r2SCAN0 gives wurtzite CdS in P6₃mc a formation energy of -0.9 eV/atom. As measured, it has a formation enthalpy of -162 kJ/mol (α (hexagonal), 298 K).
LAK gives Sc₅Si₃ in P6₃/mcm a formation energy of -0.7 eV/atom. Measurements on it find a formation enthalpy of -719.1 kJ/mol (solute-solvent drop calorimetry at 1473 K).
RPBE predicts that Rb2ZrF6 in P-3m1 has a formation energy of -3.3 eV/atom.
r2SCAN+D3 predicts that monoclinic Cu₂GeS₃ has a formation energy of -0.4 eV/atom. As measured, it has a formation enthalpy of -213.7 kJ/mol (298 K, EMF).
PBE0 predicts that hexagonal La₂O₃ in P3̄m1 has a formation energy of -3.6 eV/atom. As measured, it has a formation enthalpy of -1793.7 kJ/mol (A-type hexagonal).
rev-vdW-DF2 predicts that KV₄O₁₀ in Cmcm has a formation energy of -2.5 eV/atom.
r2SCAN+D4 predicts that scheelite SrWO₄ has a formation energy of -2.9 eV/atom. Measurements on it find a formation enthalpy of -1639 kJ/mol (298 K, Barin's thermochemical tables).
BLYP gives spinel LiTi2O4 in Fd-3m a formation energy of -3.0 eV/atom.
revPBE gives Na₂SiO₃ in Cmc2₁ a formation energy of -2.2 eV/atom. Experiment gives Na2SiO3 (Cmc21) a formation enthalpy of -363 kcal/mol, or -2.62 eV/atom (298 K).
vdW-DF3-opt2 predicts that orthorhombic BaCO₃ in Pnma has a formation energy of -2.4 eV/atom. In experiments on it, the formation enthalpy is -1216.3 kJ/mol (witherite, 298 K).
r2SCANh predicts that strontianite (SrCO3) in Pnma has a formation energy of -2.5 eV/atom. When SrCO3 (Pnma) is measured, the formation enthalpy is -1220.1 kJ/mol (298 K).
AM05 gives LaAu in Pnma a formation energy of -0.8 eV/atom.
vdW-DF-cx gives Tl₆SI₄ in P4/mnc a formation energy of -0.6 eV/atom. Measurements on it find a formation enthalpy of -595 kJ/mol (at 298 K, by electromotive force measurements).
MACE-MPA-0 (a learned potential that was trained on PBE), at its own relaxed structure and not DFT's gives C15 LuRh2 in Fd-3m a formation energy of -0.8 eV/atom.
vdW-DF3-opt2 gives AsI3 in R-3 (remark: it relaxed far from the starting structure) a formation energy of -0.2 eV/atom. As measured, it has a formation enthalpy of -58.2 kJ/mol (D0_5, trigonal, 298 K).
vdW-DF3-opt2 predicts that chalcopyrite CdGeAs₂ has a formation energy of -0.1 eV/atom. Experiment gives it a formation enthalpy of -64.8 kJ/mol.
r2SCAN0 predicts that Tl2CdSnSe4 in I-42m has a formation energy of -0.6 eV/atom.
r²SCAN predicts that beryl (Be₃Al₂Si₆O₁₈) has a formation energy of -3.1 eV/atom. In the lab, it shows a formation enthalpy of -9007 kJ/mol, or -3.2188 eV/atom (beryl, 298 K).
HSE06 predicts that HoVO4 in I41/amd has a formation energy of -3.2 eV/atom.
rVV10 gives TlCl in Pm3̄m a formation energy of -1.2 eV/atom. In the lab, TlCl (Pm-3m) shows a formation enthalpy of -204 kJ/mol (CsCl type).
BEEF-vdW, with its ensemble's spread predicts that GdRh2 in Fd-3m has a formation energy of -0.7 eV/atom. In the lab, it shows a formation enthalpy of -196 kJ/mol (give or take 0.017, by direct synthesis calorimetry).
rVV10 gives AuSe in C2/m a formation energy of -0.1 eV/atom. Experimentally, AuSe (C2/m) has a formation enthalpy of -9.008 kJ/mol.
PBEsol gives klockmannite CuSe in P63/mmc a formation energy of -0.1 eV/atom. Measurements on it find a formation enthalpy of -39.5 kJ/mol (298 K).
r2SCAN+D4 predicts that ZrPt in Cmcm has a formation energy of -1.2 eV/atom. Measurements on ZrPt (Cmcm) find a formation enthalpy of -190 kJ/mol.
r²SCAN predicts that L21 Pd₂TiIn has a formation energy of -0.6 eV/atom.
r2SCAN+rVV10 gives Nb₂C in Pnma a formation energy of -0.6 eV/atom. In experiments on Nb2C (phase not stated), the formation enthalpy is -186.3 kJ/mol, or -0.6436 eV/atom (298 K).
r²SCAN gives NaInO₂ in R3̄m a formation energy of -1.9 eV/atom.
AM05 gives zinc-blende GaAs a formation energy of -0.3 eV/atom. When it is measured, the formation enthalpy is -87.7 kJ/mol (298 K, tin solution calorimetry).
HSE06+D3 gives Rb2Cu2TiS4 in P42/mcm a formation energy of -1.2 eV/atom.
r2SCAN+D4 predicts that YNiAl2 in Cmcm has a formation energy of -0.7 eV/atom.
r2SCANh gives RbTbSe₂ in R3̄m a formation energy of -2.1 eV/atom.
r2SCAN+rVV10 predicts that blythite (Mn₅Si₃O₁₂) has a formation energy of -2.5 eV/atom.